DFT results

PbFCl-type YOCl was studied in HSE, where its calculated least direct gap equals 6.49 eV. Within HSE, Li3ClF6 [Cmmm] is found to have a calculated least direct gap of 3.96 eV, a density of 2.32 g/cm³ and an energy above competing phases of 166 meV/atom. monoclinic RbHgScSe<sub>3</sub> [C2/m] was studied in HSE, where its calculated least direct gap equals 2.36 eV. Within r2SCAN+rVV10, GeSiH [P-3m1] is found to have a calculated least direct gap of 1.62 eV. trigonal BaPb<sub>2</sub>P<sub>2</sub> [P-3m1] was studied in HSE, where its calculated least direct gap equals 0.55 eV. tetragonal NaTlSe<sub>2</sub> [I4<sub>1</sub>/amd] was studied in HSE, where its calculated least direct gap equals 1.38 eV. Within HSE, triclinic In<sub>4</sub>SiF<sub>8</sub> [P-1] is found to have a calculated least direct gap of 0.34 eV. Within r2SCAN+rVV10, tetragonal KMg<sub>2</sub>BiTe [I4mm] is found to have a calculated least direct gap of 1.80 eV. Within HSE, monoclinic Ag<sub>2</sub>Ga<sub>2</sub>Se<sub>3</sub>S [C2] is found to have a calculated least direct gap of 1.59 eV, a density of 5.35 g/cm³ and an energy above competing phases of 3 meV/atom. Within HSE, Zn3SbBr3 [Pmm2] is found to have a calculated least direct gap of 1.49 eV. Within HSE, rhombohedral AgBiP<sub>2</sub>Se<sub>6</sub> [R3] is found to have a calculated least direct gap of 2.49 eV and a density of 4.90 g/cm³. When AgBiP2Se6 (R-3) is measured, the smallest direct gap is 1.67 eV (at 20 K, by thermoreflectance, on a thin flake). tetragonal RbHI<sub>2</sub> [I4/mcm] was studied in HSE, where its calculated least direct gap equals 4.83 eV. Within r2SCAN+rVV10, tetragonal Na<sub>2</sub>HgSiS<sub>4</sub> [I-4] is found to have a calculated least direct gap of 2.88 eV. Within HSE, triclinic Hg<sub>3</sub>TaOF<sub>5</sub> [P1] is found to have a calculated least direct gap of 3.09 eV. hexagonal LaMgGeH [P-6m2] was studied in r²SCAN, where its calculated least direct gap equals 0.75 eV. Within HSE, KLiBeF4 [P63] is found to have a calculated least direct gap of 9.37 eV. alpha-Hg<sub>2</sub>MoO<sub>4</sub> was studied in HSE, where its calculated least direct gap equals 2.67 eV. Within HSE, orthorhombic V<sub>4</sub>MoO<sub>13</sub> [Pmm2] is found to have a calculated least direct gap of 2.73 eV. PdS2 [Pbca] was studied in HSE, where its calculated least direct gap equals 2.40 eV, its density equals 4.27 g/cm³ and its energy above competing phases equals -34 meV/atom. Experiment gives it a density of 4.91 g/cm³. monoclinic Lu<sub>2</sub>(CN<sub>2</sub>)Br<sub>4</sub> [C2/m] was studied in HSE, where its calculated least direct gap equals 4.34 eV. Within HSE, rhombohedral K<sub>4</sub>P<sub>3</sub>H<sub>7</sub> [R3] is found to have a calculated least direct gap of 3.75 eV. orthorhombic SbOBr [Pnma] was studied in HSE, where its calculated least direct gap equals 3.54 eV. Sr2Ge [Fm-3m] was studied in HSE, where its calculated least direct gap equals 0.76 eV. Within HSE, cubic Sr<sub>2</sub>NiTiO<sub>6</sub> [Fm-3m] is found to have a calculated least direct gap of 1.67 eV. cubic LiSrGaH<sub>6</sub> [F-43m] was studied in HSE, where its calculated least direct gap equals 2.87 eV. Within HSE, orthorhombic Cs<sub>2</sub>CuAuS<sub>4</sub> [Amm2] is found to have a calculated least direct gap of 1.74 eV. GeIBr [Pmmn] was studied in HSE, where its calculated least direct gap equals 2.10 eV. Within HSE, Ba2IrTaO6 [Fm-3m] is found to have a calculated least direct gap of 3.30 eV. monoclinic InAlCl<sub>6</sub> [C2] was studied in HSE, where its calculated least direct gap equals 5.30 eV. Within HSE06+D3, orthorhombic SbSeI [Pnma] is found to have a calculated least direct gap of 2.03 eV, a density of 6.15 g/cm³ and an energy above competing phases of -48 meV/atom. In experiments on it, the density is 5.88 g/cm³ (298 K, X-ray). Within HSE, monoclinic ScMoO<sub>4</sub> [C2/m] is found to have a calculated least direct gap of 1.64 eV. trigonal Li<sub>2</sub>MgSe<sub>2</sub> [P-3m1] was studied in HSE, where its calculated least direct gap equals 3.79 eV.